Ho4GaSbS9 (Aea2): calculated and measured properties

Volume: calculated: HSE 21.66 Å³/atom; r²SCAN 21.71 Å³/atom | expt.: 21.48 Å³/atom (293 K, diffraction)
Density: calculated: HSE 5.83 g/cm³ | expt.: 5.874 g/cm³ (orthorhombic, calculated from X-ray cell)